Calculated properties

Q: What does DFT (PBEsol) give for rutile MgF2 (+3% (110) biaxial strain)?
A: The cell volume per atom is 11.5 Å³/atom.
In experiments on unstrained MgF2 (P42/mnm), the volume is 10.88 Å³/atom (diffraction).

Q: What does HISS give for Nb4W2Si3Ge [Cm] (remark: doubtful: it includes the strain energy of another functional's geometry)?
A: The relative energy E_rel (reference: Amm2 ordering) is 1.279 meV per atom.